Relaxed structures from a DFT study of InGaZnO4 (R3m) with Hf on 4% of the Zn sites (4.9×10²⁰ cm⁻³); crystal with Ga and Zn in separate layers, periodic array of neutral dopants, at the undoped r2SCAN lattice

They can include metastable forms, forms that only their symmetry keeps from distorting, and reference structures, such as a clean host or a free molecule. Many lattices were held, and may come from another functional.

A doped cell (25 Ga, 1 Hf, 25 In, 100 O and 24 Zn atoms), relaxed in r2SCAN on the undoped crystal's lattice:
175
Lattice="0 -9.557 -8.5883 8.2766 -4.7785 8.5883 -8.2766 -4.7785 8.5883" pbc="T T T"
Ga -1.648 -10.517 -6.072
Ga 1.648 -10.517 -6.072
O 0 -9.554 -6.051
Ga 0 -7.64 -6.076
O -1.642 -10.521 -4.098
O 1.642 -10.521 -4.098
O 0 -7.616 -4.122
In -1.69 -12.444 -3.107
In 1.69 -12.444 -3.107
In 0 -9.517 -3.107
In -4.98 -12.429 -3.046
In 4.98 -12.429 -3.046
In -3.315 -9.554 -3.047
In 3.315 -9.554 -3.047
In -1.658 -6.676 -3.046
In 1.658 -6.676 -3.046
In 0 -3.818 -3.045
O -3.301 -11.475 -1.992
O 3.301 -11.475 -1.992
O -1.645 -8.606 -1.992
O 1.645 -8.606 -1.992
O 0 -5.731 -1.985
O 0 -11.468 -1.936
Zn -3.406 -11.453 -0.038
Hf 0 -11.468 0.037
Zn 3.406 -11.453 -0.038
Zn -1.717 -8.527 -0.038
Zn 1.717 -8.527 -0.038
Zn 0 -5.71 -0.025
O -1.662 -12.428 0.486
O 1.662 -12.428 0.486
O -3.296 -9.566 0.547
O 3.296 -9.566 0.547
O 0 -9.55 0.486
O -4.981 -12.443 0.555
O 4.981 -12.443 0.555
O -1.646 -6.668 0.555
O 1.646 -6.668 0.555
O 0 -3.811 0.555
O 0 -11.468 2.338
Ga -3.325 -15.295 2.53
Ga 0 -15.281 2.53
Ga 3.325 -15.295 2.53
O -4.978 -14.343 2.527
O -1.665 -14.314 2.467
O 1.665 -14.314 2.467
O 4.978 -14.343 2.527
Ga -4.976 -12.434 2.53
Ga 4.976 -12.434 2.53
O -6.618 -11.471 2.504
O -3.297 -11.487 2.467
O 3.297 -11.487 2.467
O 6.618 -11.471 2.504
Ga -6.616 -9.559 2.524
Ga -3.302 -9.562 2.53
Ga 3.302 -9.562 2.53
Ga 6.616 -9.559 2.524
O -4.952 -8.609 2.498
O -1.632 -8.604 2.467
O 1.632 -8.604 2.467
O 4.952 -8.609 2.498
Ga -4.962 -6.693 2.524
Ga -1.651 -6.676 2.53
Ga 1.651 -6.676 2.53
Ga 4.962 -6.693 2.524
O -3.307 -5.735 2.504
O 0 -5.72 2.527
O 3.307 -5.735 2.504
Ga -3.315 -3.826 2.512
Ga 0 -3.814 2.517
Ga 3.315 -3.826 2.512
O -1.658 -2.869 2.537
O 1.658 -2.869 2.537
Ga -1.686 -12.442 2.623
Ga 1.686 -12.442 2.623
Ga 0 -9.521 2.623
O -3.297 -15.283 4.479
O 0 -15.271 4.474
O 3.297 -15.283 4.479
O -4.952 -12.417 4.479
O -1.62 -12.404 4.515
O 1.62 -12.404 4.515
O 4.952 -12.417 4.479
O -6.618 -9.551 4.471
O -3.293 -9.567 4.474
O 0 -9.598 4.515
O 3.293 -9.567 4.474
O 6.618 -9.551 4.471
O -4.97 -6.696 4.471
O -1.655 -6.705 4.479
O 1.655 -6.705 4.479
O 4.97 -6.696 4.471
O -3.337 -3.838 4.466
O 0 -3.807 4.491
O 3.337 -3.838 4.466
In 0 -17.206 5.544
In -4.969 -8.6 5.544
In 4.969 -8.6 5.544
In -6.625 -5.736 5.544
In -3.322 -5.743 5.542
In 0 -5.739 5.542
In 3.322 -5.743 5.542
In 6.625 -5.736 5.544
In -1.652 -14.343 5.584
In 1.652 -14.343 5.584
In -3.316 -11.462 5.584
In 3.316 -11.462 5.584
In -1.663 -8.6 5.584
In 1.663 -8.6 5.584
In 0 -11.468 5.675
O -1.653 -16.256 6.612
O 1.653 -16.256 6.612
O -3.314 -13.382 6.615
O 0 -13.398 6.643
O 3.314 -13.382 6.615
O -4.972 -10.506 6.612
O -1.671 -10.503 6.643
O 1.671 -10.503 6.643
O 4.972 -10.506 6.612
O -6.623 -7.644 6.604
O -3.32 -7.643 6.612
O 0 -7.642 6.615
O 3.32 -7.643 6.612
O 6.623 -7.644 6.604
O -4.969 -4.78 6.603
O -1.656 -4.767 6.596
O 1.656 -4.767 6.596
O 4.969 -4.78 6.603
Zn -1.643 -16.251 8.579
Zn 1.643 -16.251 8.579
Zn -3.305 -13.376 8.586
Zn 0 -13.389 8.614
Zn 3.305 -13.376 8.586
Zn -4.963 -10.5 8.579
Zn -1.663 -10.508 8.614
Zn 1.663 -10.508 8.614
Zn 4.963 -10.5 8.579
Zn -3.32 -7.654 8.579
Zn 0 -7.652 8.586
Zn 3.32 -7.654 8.579
Zn -6.625 -7.644 8.563
Zn 6.625 -7.644 8.563
Zn -1.689 -4.869 8.55
Zn 1.689 -4.869 8.55
Zn -4.987 -4.79 8.563
Zn 4.987 -4.79 8.563
O 0 -17.214 9.14
O -1.664 -14.345 9.142
O 1.664 -14.345 9.142
O -3.323 -11.471 9.142
O 0 -11.468 9.137
O 3.323 -11.471 9.142
O -4.976 -8.596 9.14
O -1.659 -8.589 9.142
O 1.659 -8.589 9.142
O 4.976 -8.596 9.14
O -6.631 -5.74 9.144
O -3.334 -5.738 9.143
O 0 -5.717 9.135
O 3.334 -5.738 9.143
O 6.631 -5.74 9.144
O 0 -13.384 11.081
Ga 0 -11.468 11.111
O -1.659 -10.511 11.081
O 1.659 -10.511 11.081
Ga -1.654 -8.596 11.112
Ga 1.654 -8.596 11.112
O -3.312 -7.642 11.093
O 0 -7.629 11.087
O 3.312 -7.642 11.093
O 0 -11.468 13.057
O -1.648 -8.602 13.059
O 1.648 -8.602 13.059
O 0 -9.559 15.192
Zn 0 -9.561 17.152
